Computed values

With r²SCAN, we obtain for the (110) surface of ZrRuCoGa (F-43m) (10.8 Å film) a N(E) within ~0.2 eV of E_F of 0.530 states/eV per atom.

Calculations on the (0 1 0) facet of NbV₂W₃Mo₆ (No. 65) (14.0 Å slab) with PBEsol yield a N(E) within ~0.2 eV of E_F of 0.845 states/eV per atom.

With SOGGA, we obtain for Ir₃Cu₄Al₃ (No. 10) a calculated energy gap of 0.00 eV.

Calculations on the (1 1 0) facet of WVO₄ (No. 109) (4.7 Å slab) with PBEsol yield a valence band maximum below the vacuum level of 5.22 eV.

With LDA, we obtain for a neutral Cs vacancy (VCs) in Cs₂TcCl₄I₂ (No. 139) (36-atom supercell) a N(E) within ~0.4 eV of E_F of 0.885 states/eV per atom.

Calculations on V₇Ru (No. 139) with PBEsol yield a N(E) within ~0.2 eV of E_F of 1.095 states/eV per atom, a polycrystalline shear modulus in the Voigt-Reuss-Hill approximation of 57.35 GPa, a Young's modulus (Voigt–Reuss–Hill average) of 158.3 GPa, an elastic tensor component C11 of 291.9 GPa, an elastic tensor component C12 of 207.2 GPa and an elastic tensor component C13 of 160.5 GPa.

With PBEsol, we obtain for Ga substituting for Al (site 1 of 2) in Mg2Al3B10 (P6/mmm) (16.7% Ga) a N(E) within ~0.4 eV of E_F of 0.124 states/eV per atom.

Calculations on the (0 1 0) facet of TiCo₆Al₅ (No. 65) (6.0 Å slab) with r²SCAN yield a surface formation energy of 2.32 J/m^2.

Calculations on VCo₃Se₄ (No. 215) with BEEF-vdW yield a ν_H of 0.322.

Calculations on a Si substitutional on Ga (SiGa) (site 1 of 2) in Ga₃AlP₄ (No. 20) (1 in every 12 substituted) with HSE06 (remark: doubtful: it includes the strain energy of another functional's geometry) yield an energy of substitution of 1.81 eV.

Calculations on Bi substituting for Zr in MgZrF6 (Fm-3m) (1 in 4) with r²SCAN yield an energy of substitution of 9.75 eV.

Calculations on a Cd substitutional on Ca (CdCa) in Ca₂WO₅ (No. 5) (1 in every 8 substituted) with r2SCAN+D3(BJ)-ATM (remark: doubtful: it includes the strain energy of another functional's geometry) yield an energy of substitution of 4.61 eV.

Calculations on a neutral Si antisite on the Pd site (SiPd) (5-fold site) in Sr₂Pd₃AlSi₄ (No. 115) (30-atom supercell) with PBEsol yield a N(E) within ~0.4 eV of E_F of 0.341 states/eV per atom.

With HSE06, we obtain for Fe₆PdPt₃Ni₄ (No. 1) (remark: doubtful: it includes the strain energy of another functional's geometry) a formation energy of -0.27 eV/atom.

With HISS, we obtain for a nanosheet of ZrS₂Br₂ a valence band maximum below the vacuum level of 7.20 eV.

With vdW-DF-cx, we obtain for the (001) surface of Sc2O (I41/amd) (12.0 Å film) a N(E) within ~0.2 eV of E_F of 0.792 states/eV per atom.

With PBEsol+SOC, we obtain for the (1 0 0) facet of KCeSe₄ (No. 125) (6.3 Å slab) an EA of 3.99 eV.

Calculations on ScInSe3 (Cmc21) with r2SCAN+D3(BJ) yield a hole conductivity effective mass (directional harmonic mean) of 0.527 m_e.

Calculations on an I substitutional on S (I_S) (site 2 of 3) in a sheet of MoVS₃Se (with 16.7% iodine) with HSE06 (remark: doubtful) yield an electron work function of 6.03 eV.

Calculations on In₃Ga₅P₇As (No. 8) with optB88-vdW yield a calculated widest gap in the density of states around E_F of 0.800 eV and a calculated electronic gap between occupied and empty levels of 0.800 eV.

With PBEsol, we obtain for a Pt substitutional on Y (PtY) in rock salt YN (No. 225) (1 in every 16 substituted) (remark: doubtful) a total spin moment per cell of 0.407 Bohr magnetons and a highest spin moment of any atom of 0.201 Bohr magnetons.

With PBEsol, we obtain for EuPtGe3 (I4mm) a unit-cell parameter a of 4.446 Å, a cell parameter along the c axis of 9.935 Å, a theoretical density of 9.554 g/cm³, an average nearest-neighbor distance of 2.612 Å and a shortest interatomic distance of 2.423 Å. As measured, EuPtGe3 (I4mm) has a = 4.463, c = 10.062 Å (293 K, Guinier powder XRD).

Calculations on a neutral Mg-on-Pt antisite in Mg8Pt2Bi3 (Cmmm) (26-atom cell, from the pure elements) with HSE06 (remark: doubtful: it includes the strain energy of another functional's geometry) yield a formation energy of 3.42 eV.

Calculations on BaSrPdAg (No. 5) with HISS yield a N(E) within ~0.4 eV of E_F of 0.434 states/eV per atom.